DFT results

Calculations on the Y-Pd-Zn compound Y$_{3}$PdZn$_{2}$ (space group P4/mmm) with HSE06 yield a theoretical band gap of 0.00 eV.
With SevenNet-l3i5 (machine-learned potential), we obtain for HgSc2Zr (space group P4/mmm) a formation energy of -0.18 eV per atom.
Calculations on ordered KAu$_{2}$As$_{0.5}$P$_{0.5}$ (space group C2) (atomic ordering with C2 symmetry) with PBEsol yield a theoretical band gap of 0.42 eV.
Calculations on C$_{9}$H$_{5}$N (space group P$\bar{1}$) with rVV10 (remark: without LO-TO splitting) yield a highest zone-center phonon of 3129 cm⁻¹.
Calculations on a 2D sheet of ordered NbSSe$_{0.5}$Te$_{0.5}$ with r2SCAN+rVV10 (remark: doubtful: it includes the strain energy of another functional's geometry) yield a formation energy of -0.94 eV per atom.
With HSE06, we obtain for the Y-Co-Ir-Rh compound Y$_{2}$CoIr$_{2}$Rh (space group C2/m) a theoretical band gap of 0.00 eV.
Calculations on rhombohedral perovskite GaLaO$_{3}$ (under 1.5 GPa) with WC yield a theoretical band gap of 3.70 eV. Measurements on GaLaO3 (Pnma) at ambient pressure find a band gap of 4.4 eV.
With HSE06, we obtain for Ta3N5 (space group Cmcm) (+0.5% biaxial strain in the (100) plane) a theoretical band gap of 2.26 eV.
With PET-OMat-S (machine-learned potential), we obtain for the Hf-Fe-Ir compound Hf$_{3}$FeIr$_{2}$ (space group P4/mmm) (biaxial ε$_{∥}$ = -1.2%, (001) plane) a volume of 16.9 Å³ per atom.
With PBEsol, we obtain for the Sc-In compound Sc$_{5}$In$_{3}$ (space group P6$_{3}$/mcm) a volume of 23.1 Å³ per atom.
Calculations on the scandium oxide Sc$_{6}$O (space group P$\bar{3}$1m) (biaxial ε$_{∥}$ = -2.4%, (0001) plane) with r2SCAN yield a strain normal to the (0001) plane of 1.296 %.
With PET-OMAD-S (machine-learned potential), we obtain for ordered Mg$_{0.25}$Zn$_{0.75}$Se (space group P$\bar{4}$3m) a formation energy of -0.80 eV per atom.
Calculations on CClN (space group I4mm) with PET-MAD-S 1.6+D3(BJ) (machine-learned potential) yield a formation energy of 0.29 eV per atom.
Calculations on the Fe-Cu-Ni compound FeCu$_{3}$Ni$_{3}$ (space group I4mm) with r2SCAN yield a density of states within about 0.2 eV of the Fermi level of 0.899 states/eV per atom, a spin polarisation near the Fermi level of -52.17 % and a largest spin moment on one atom of 2.972 μB.
Calculations on KCo2S2 (space group I4/mmm) with WC (remark: doubtful: the result may owe much to the strain of another method's geometry) yield a magnetic moment of 0.87 μB per atom.
Calculations on the Be-Co-Ir-Al compound Be$_{8}$CoIrAl$_{2}$ (space group P$\bar{4}$m2) (under 6 GPa) with sX-LDA yield a theoretical smallest direct gap of 0.560 eV and a median energy of the optical transitions of 2.869 eV.
Calculations on V$_{4}$NO (space group I4$_{1}$md) with optB86b-vdW (remark: doubtful: it includes the strain energy of another functional's geometry) yield a formation energy of -1.17 eV per atom.
With rev-vdW-DF2, we obtain for RbLiSe (space group P4/nmm) (+1.2% uniaxial strain along [100]) a theoretical smallest direct gap of 2.226 eV.
Calculations on ordered Sr$_{0.5}$Ca$_{0.5}$Mg$_{2}$O$_{3}$ (space group C2/m) ((001) biaxial strain, ε$_{∥}$ = +1.5%, ε$_{⊥}$ = 0) with PET-MAD-S 1.6 (machine-learned potential) yield an energy relative to the unstrained cell of 5.050 meV/atom and a mean in-plane stress, positive in tension of 4.431 GPa.
Calculations on the strontium scandium silver telluride SrScAgTe$_{3}$ (space group C2/m) with PBEsol yield a theoretical smallest direct gap of 0.326 eV.
Calculations on Fe$_{2}$Sr$_{3}$O$_{4}$F$_{2}$ (space group I4/mmm) with r2SCAN yield a bulk modulus of 99 GPa.
Calculations on Pb2HgSeTe2 (space group Imm2) with r2SCAN+SOC yield a density of states within about 0.2 eV of the Fermi level of 0.296 states/eV per atom.
Calculations on the Ti-Pd compound TiPd$_{2}$ (space group I4/mmm) (under 20 GPa) with SCAN yield a density of states within about 0.2 eV of the Fermi level of 0.591 states/eV per atom and a mean Fermi velocity of 3.659 10⁵ m/s.
Calculations on Pb2TeSe (space group P4/mmm) with AM05 yield a density of states within about 0.2 eV of the Fermi level of 0.698 states/eV per atom.
With HSE06, we obtain for the bismuth sulfide Bi$_{2}$S$_{3}$ (space group P31c) (biaxial ε$_{∥}$ = +0.8%, (0001) plane) a theoretical band gap of 1.79 eV. When unstrained Bi2S3 (orthorhombic, Pnma) is measured, the band gap is 1.3 eV.
With CAM-B3LYP, we obtain for K2InBr4Cl (space group I4mm) a theoretical band gap of 6.47 eV.
Calculations on AgEuTeF (space group P4/nmm) (uniaxially strained by -1.5% along [110]) with PBEsol yield a mean transverse strain of 0.569 %.
With rVV10, we obtain for ordered TiReS$_{3.5}$Te$_{0.5}$ (space group Pm) a bulk modulus of 50 GPa.
With r2SCAN, we obtain for Ti2Nb2MoNi (space group P4mm) (-3% biaxial strain in the (110) plane) a strain normal to the (110) plane of 3.937 %.
With HSE06+D3(BJ), we obtain for Se (space group C2/m) a theoretical band gap of 0.00 eV. When Se (P3121) is measured, the band gap is 1.85 eV (300 K).
Calculations on ordered Ta$_{1.5}$Nb$_{0.5}$O$_{5}$ (space group Cm) (biaxial ε$_{∥}$ = -1.6%, (001) plane) with r2SCAN yield a theoretical band gap of 2.72 eV.
With HSE06, we obtain for the lanthanum copper phosphide La$_{2}$Cu$_{4}$P$_{3}$ (space group I$\bar{4}$m2) a theoretical band gap of 0.00 eV.